Calculated properties

formula  symmetry  system  functional  remark  result  experiment
O'3-NaNiO2  C2/m  -  PBE0  -  bulk modulus B 128 GPa  bulk modulus 119.6 GPa (monoclinic Jahn-Teller distorted layered, 290 K, high-pressure neutron powder diffraction)
Mn7SiO12  I41/acd  -  vdW-DF-cx  -  a-axis length 9.428 Å; lattice parameter c 18.575 Å  a = 9.44, c = 18.76 Å (braunite)
Pd2HfIn  Fm-3m  -  PBE  -  total magnetic moment per atom 0.0 Bohr magnetons per atom  -
ferric selenite  P6₃/m  -  revPBE  -  atomic volume 16 Å³/atom  volume 14.04 Å³/atom (293 K, diffraction)
beryllium  P6₃/mmc  -  B3LYP  without LO-TO splitting  highest Γ-point phonon frequency 679 1/cm  -
pyrite-type osmium ditelluride  -  -  r2SCAN+D3  -  atomic volume 22 Å³/atom  volume 21.81 Å³/atom (diffraction)
cerium ruthenium antimonide CeRu₄Sb₁₂  Im3̄  -  revPBE+D3  -  C33 227 GPa; C44 48.7 GPa; C66 48.7 GPa  -
tetragonal lanthanum dicarbide  -  -  PBE+D3  -  atomic volume 17 Å³/atom  volume 16.95 Å³/atom (diffraction)
zircon-type scandium phosphate  -  -  LDA  without LO-TO splitting  highest Γ-point phonon frequency 1087 1/cm  -
A15 Mo3Al  Pm-3n  -  r2SCAN  -  atomic volume 15 Å³/atom  -
dhcp La  P63/mmc  -  BLYP  -  C33 46.5 GPa; C44 12.5 GPa; C66 13.5 GPa  -
rhenium carbide Re₂C  P6₃/mmc  -  PBE+D3  -  C33 978 GPa; C44 266 GPa; C66 263 GPa  -
L12 Fe3Pt  Pm-3m  -  B3LYP  -  atomic volume 14 Å³/atom  volume 14.49 Å³/atom (diffraction)
titanite-type CaSi2O5  C2/c  -  r2SCAN  -  atomisation energy per atom 6.32 eV atom⁻¹  -
orthoferrite SmFeO₃  -  -  rVV10  -  a-axis length 5.732 Å; b 7.739 Å; lattice parameter c 5.416 Å  a = 5.591, b = 7.711, c = 5.402 Å (295 K, powder XRD, on the paper's own axes)
indium(III) telluride  Imm2  -  PBE0  -  E_f -0.5 eV atom⁻¹  In2Te3 (F-43m): formation enthalpy -47 kcal/mol (298 K)
crednerite MnCuO₂  -  -  r2SCAN  -  μ_spin(Mn) 3.27 μ_B  ordered moment 3.03 μB (for Mn, 4 K, neutron powder diffraction)
C40 chromium disilicide  -  -  r2SCANh  -  atomic volume 11 Å³/atom  volume 12.02 Å³/atom (diffraction)
eulytine (bismuth orthosilicate)  -  -  revPBE+D3  -  a-axis length 10.303 Å  a = 10.3 Å (eulytite, neutron diffraction)
nickel sulfate  Cmcm  -  vdW-DF-cx  -  μ_spin(Ni) 1.56 μ_B  ordered moment 2.1 μB (orthorhombic, for Ni, 4.2 K)
hexagonal lutetium manganite  P6₃cm  -  r2SCAN  -  E_f -3.0 eV atom⁻¹  -
alpha-strontium metatantalate  -  -  optB88-vdW  -  atomic volume 13 Å³/atom  volume 13.12 Å³/atom (diffraction)
yttrium aluminum garnet (YAG)  -  -  optB86b-vdW  -  E_f -3.5 eV atom⁻¹  formation enthalpy -7177 kJ/mol, or -3.719 eV/atom (298 K, calorimetry)
marcasite-type ruthenium diantimonide  -  -  rVV10  -  a-axis length 6.078 Å; b 6.832 Å; lattice parameter c 3.270 Å  a = 5.951, b = 6.674, c = 3.179 Å (X-ray diffraction, on the paper's own axes)
cobalt titanate  R3̄  -  r2SCAN  in its own antiferromagnetic order  total magnetic moment per atom 0.0 Bohr magnetons per atom  -
elpasolite cesium sodium iron chloride  -  -  HSE06  -  μ_spin(Fe) 4.13 μ_B  ordered moment 3.4 μB (for Fe, 1.5 K, neutron powder diffraction)
zinc-blende boron phosphide  F4̄3m  -  HSE06  -  E_f -0.5 eV atom⁻¹  formation enthalpy -27.6 kcal/mol (cubic, 298 K)
full-Heusler GaHfPd₂  -  -  SCAN  -  atomic volume 16 Å³/atom  -
3R-silver gallium oxide  -  -  r2SCANh  -  C33 465 GPa; C44 12.3 GPa; C66 85.1 GPa  -
strontium bismuth oxide SrBi₂O₆  P3̄1m  on the r2SCAN structure  DD-r2SCANH with spin-orbit coupling  -  calculated E_gap 3.8 eV  optical gap 2.0 eV (diffuse reflectance)
potassium trihydrogen selenite  Pbcn  -  PBE  -  E_f -1.1 eV atom⁻¹  formation enthalpy -1329.1 kJ/mol (polycrystal, 298.15 K, solution calorimetry)
ε-tellurium tetraiodide  -  -  PBEsol  -  a-axis length 16.796 Å; lattice parameter c 11.663 Å  a = 16.12, c = 11.2 Å (tetragonal, X-ray diffraction)